Formula, Symmetry, System, Theory, Remark, Result, measured
ScAlN₂(112̄0) surface, P3m1, t_film = 6.7 Å, PBEsol, -, valence band maximum below the vacuum level 4.45 eV, -
MgCuO₂, P2₁/m, "Cu-site Ga (site 2 of 2), 1 of 8 replaced", SevenNet-0 (machine-learned potential), -, substitution energy E_sub -2.59 eV, -
Rb₄STe, R3̄m, "neutral S monovacancy, supercell size: 24 atoms", r2SCAN, -, average outward breathing displacement of the defect's nearest neighbours 0.166 Å; maximum atomic displacement in the host lattice 0.210 Å, -
CoFe(010) surface, Cmmm, t_film = 6.1 Å, EAM (force field), -, specific surface energy 1.78 J/m², -
Zr₅CN₄, C2/m, "neutral Zr monovacancy (next to 6 N), 30-atom supercell, elemental reference states", optB88-vdW, doubtful: it includes the strain energy of another functional's geometry, defect formation energy 3.29 eV, -
fcc In(110) surface, -, t_film = 9.8 Å, LDA, -, specific surface energy 0.55 J/m², "In (I4/mmm): mean surface energy = 0.674 J/m² (high temperature, near melting point)"
WMo2CrN4, P-3m1, -, PET-OMat-S (machine-learned potential), -, modulus of rigidity (Hill average) 193.8 GPa; Hill-averaged Young's modulus 484.9 GPa; elastic stiffness coefficient c11 546.5 GPa; elastic stiffness coefficient c12 199.8 GPa; elastic stiffness coefficient c13 189.9 GPa; elastic stiffness coefficient c33 682.3 GPa, -
KAlF₄, -, "thin (100)-oriented layer, thickness t ≈ 7 Å (ordered-cell indices)", r2SCAN, -, calculated bandgap 7.47 eV, -
SnGeS2Se2, C2/m, -, HSE06@PBE, -, calculated bandgap 0.82 eV, -
Sr₃CrN₃(0001) surface, P6₃/m, t_film = 10.5 Å, PBEsol, doubtful: it includes the strain energy of another functional's geometry, specific surface energy 0.71 J/m², -
Hf₂SnSiO₈, I4̄m2, "neutral Hf monovacancy (4-fold site), 24-atom supercell, elemental reference states", PBEsol, -, defect formation energy 17.44 eV, -
Ti₂Sn(112̄0) surface, P6₃/mmc, t_film = 4.7 Å, PBEsol, -, specific surface energy 1.46 J/m², -
Pt₃TeSe₅, P3m1, "neutral Pt monovacancy (site 2 of 3), 36-atom supercell, elemental reference states", PET-MAD-S 1.6 (machine-learned potential), doubtful: it includes the strain energy of another functional's geometry, defect formation energy 2.49 eV, -
Si2CGe, P3m1, "Ga substituting for Si (next to 1 Ge and 3 Si), 5.56% Ga", PBE, -, unit-cell parameter a 3.518 Å; cell parameter along the c axis 6.002 Å; mean distance between the dopant and its 4 nearest neighbours 2.340 Å; volume change per atom -0.083 %, -
Cs₄ZnHgCl₈, Pm, -, PBEsol, -, avg. distance from Hg to its 4 NNs 2.494 Å; avg. distance from Zn to its 4 NNs 2.263 Å, -
GaAl₄As₅(100) surface, Imm2, t_film = 4.1 Å, RPBE, -, valence band maximum below the vacuum level 5.38 eV, -
WRuO₄, Cmmm, -, PBEsol, -, compression modulus 280 GPa, -
AlScO₃, P3m1, "two-dimensional crystal, 3-layer", PBE+D3(BJ), -, average nearest-neighbor distance 1.861 Å; vertical height h between the lowest and highest atoms 18.10 Å; average spacing between adjacent layers 6.851 Å, -
Mg4AsBr5, P-62m, -, r2SCAN, -, compression modulus 31 GPa, -
Ga₃AlO₆, Cm, -, PBE, -, unit-cell parameter a 12.30 Å; lattice parameter b 3.037 Å; cell parameter along the c axis 5.834 Å, -
Ga₂O₃, -, "thin (100)-oriented layer, ~12 Å thick, outermost Ga replaced by In", RPBE+D3, -, EA 4.47 eV, -
gupeiite (Fe₃Si), -, "(110) slab, t_film = 5.9 Å", SevenNet-l3i5 (machine-learned potential), -, specific surface energy 1.51 J/m², -
PtTe, R3̄m, -, PBEsol, -, unit-cell parameter a 3.957 Å; cell parameter along the c axis 19.89 Å; ρ_calc 11.92 g/cm3; average nearest-neighbor distance 2.596 Å; minimum interatomic distance 2.596 Å, "a = 3.958, c = 19.819 Å (295 K, powder X-ray diffraction)"
HfMoFe₂Sb₂(112̄0) surface, R3m, t_film = 6.3 Å, PET-OMat-S (machine-learned potential), -, specific surface energy 1.63 J/m², -